MgY2NiCu (space group Cmmm, no. 65) / DFT (PBEsol) / volume per atom: 20.1 Å³ per atom
NbSiC2 (space group P63mc), (10-10) surface, 11.0 Å film / DFT-LDA / WF: 4.45 eV
Cu3Au-type PtNi3, (111) face, film thickness 6.3 Å / DFT (PBE) / WF: 5.15 eV
ordered CuGa0.5Al0.5O2 (space group Pnnm, no. 58) / MACE-MPA-0+D3(BJ) (machine-learned potential) / formation energy per atom: -1.85 eV per atom
β-Ga2O3 (space group C2/m, no. 12), (100) face, film thickness 11.9 Å / HSE06@PBE / calculated band gap: 3.95 eV [expt.: bulk Ga2O3 (β, C2/m): optical gap = 4.7 eV (single crystal, (100) face, UV transmission)]
BaSr2Sn3O9 (space group P-3m1, no. 164) / rigid-ion Morse (force field) / G_H: 92.13 GPa / polycrystalline Young's modulus (Hill): 230.6 GPa / elastic constant C11: 277.9 GPa / elastic constant C12: 92.96 GPa / elastic constant C13: 93.46 GPa / elastic constant C33: 275.7 GPa
DyTaO4 (space group P2/c, no. 13) / PBEsol+U (remark: not the ground state) / maximum site-projected spin moment: 4.937 μ_B
4H-ZnS, (11-20) face, film thickness 3.8 Å / DFT (PBE) (remark: doubtful: it includes the strain energy of another functional's geometry) / E_surf: 0.39 J/m^2
In2Au3Sb5 (space group R3m, no. 160) / PET-OMat-S (machine-learned potential) / formation energy per atom: 0.04 eV per atom
VCr2SeSTe4, 2D sheet / DFT (PBEsol) (remark: not the ground state) / N(E) within ~0.4 eV of E_F: 0.648 states/eV per atom / spin polarization P close to the Fermi level: 1.43 % / maximum site-projected spin moment: 2.239 μ_B / ΔE_mix vs. isostructural 2D VCr2Se2Te4 and 2D VCr2S2Te4: 9.984 meV/atom
beta-Ga2Se3 (space group Cc, no. 9), lead-on-gallium substitution (site 2 of 2), sublattice concentration 1/12 / DFT (PBE) (remark: doubtful: the moment doesn't fit the electron count, so bands are partly filled on this k-mesh) / calculated widest DOS gap near the Fermi level E_F: 0.522 eV / calculated occupied-unoccupied gap: 0.000 eV [expt.: undoped Ga2Se3 (β, Cc): band gap = 1.98 eV (300 K, electrical)]
ZrNI (space group R-3m, no. 166), 2D sheet, 1 ML / PBE+D3(BJ) / VBM depth below vacuum: 5.08 eV
Ag2IBr (space group P4/nmm), (100) surface, 4.3 Å film / PBE+D3(BJ) / VBM depth below vacuum: 5.69 eV
ordered Hf0.2Zr0.8 (space group P-6m2, no. 187) / DFT (PBEsol) / N(E) within ~0.4 eV of E_F: 1.130 states/eV per atom / G_H: 41.50 GPa / polycrystalline Young's modulus (Hill): 109.8 GPa / elastic constant C11: 161.5 GPa / elastic constant C12: 66.60 GPa / elastic constant C13: 71.27 GPa
Si2GeN4 (space group P21/m, no. 11), (010) face, film thickness 4.5 Å / DFT (PBE) / E_surf: 2.48 J/m^2
NbP (space group I41md, no. 109) / DFT (PBE) / calculated band gap: 0.00 eV [expt.: band gap = 0 eV (non-centrosymmetric tetragonal, metallic, no gap)]